Computed values

HSEsol predicts that Kr (krypton) (#194) has a calculated band gap of 8.6 eV. Measurements on Kr (solid, Fm-3m) find a band gap of 11.7 eV.
r2SCAN predicts that La2FeCuGe2 (#187) has a calculated band gap of 0.0 eV.
rev-vdW-DF2 predicts that SnO (stannous oxide) (#31) (+5.4% [001]/[010] shear strain) has a calculated band gap of 1.4 eV. In the lab, unstrained SnO (P4/nmm) shows a band gap of 0.7 eV.
r2SCAN+rVV10 predicts that MgPb3Se2Te2 (#160) has a calculated band gap of 0.8 eV.
HSE06+D3 predicts that C7H5Sb (Pc) has a calculated band gap of 2.2 eV.
HSE06 gives Ti4Ir2Si3Ge (#38) a calculated band gap of 0.0 eV.
HSE06 gives In6S7 (hexaindium heptasulfide) (#11) a calculated band gap of 0.8 eV. In experiments on In6S7 (P21/m), the band gap is 0.64 eV (single crystal, electrical conductivity and Hall coefficient against temperature).
r2SCAN0 predicts that Be2HgZnS4 (Cm) has a calculated band gap of 3.8 eV.
HSE06 predicts that Ag2YGaGeO6 (#5) (at the lattice parameters of Ag2InGaGeO6) has a calculated band gap of 2.8 eV.
PBEsol predicts that NiAg2Cu4 (R3m) (at 5 GPa) has a calculated band gap of 0.0 eV.
HSE06+D3 gives CO2 (carbon dioxide) (#205) (pressurized to 6 GPa) a calculated band gap of 9.1 eV.
GW (G0W0@PBE) gives Ag6AsPO8 (#146) (-1.5% (10-10) biaxial strain) a calculated band gap of 1.3 eV.
HSE06 gives Ni7Sn3 (#12) a calculated band gap of 0.0 eV.
HSE06 gives MnFeCo2Pd6 (#11) a calculated band gap of 0.0 eV.
HSE06 predicts that C4H7I2NTe2 (#9) has a calculated band gap of 2.7 eV.
r2SCAN gives Cd2SnSiAs4 (#39) (remark: doubtful: the gap is so narrow that the bands may be crossed or inverted) a calculated band gap of 0.0 eV.
HSE06 gives RePd5 (#65) (-2.4% (001) biaxial strain) a calculated band gap of 0.0 eV.
HSE06+D3(BJ) gives C4H6N4O4 (#148) (pressurized to 2 GPa) a calculated band gap of 4.3 eV.
CAM-B3LYP gives K2NaUCl6 (#225) a calculated band gap of 5.1 eV.
HSE06 gives ScNiC2 (#38) a calculated band gap of 0.0 eV.
HSE06 predicts that Ge2SiN4 (#122) (under uniaxial strain of -2% in the [001] direction) has a calculated band gap of 4.3 eV.
GW (G0W0@r2SCAN) predicts that Cd3Hg5O8 (P1) (at 2 GPa) has a calculated band gap of 1.5 eV.
LDA predicts that InSeCl7 (#1) has a calculated band gap of 2.8 eV.
HSE06 predicts that GdC2 (C2/c) has a calculated band gap of 0.0 eV.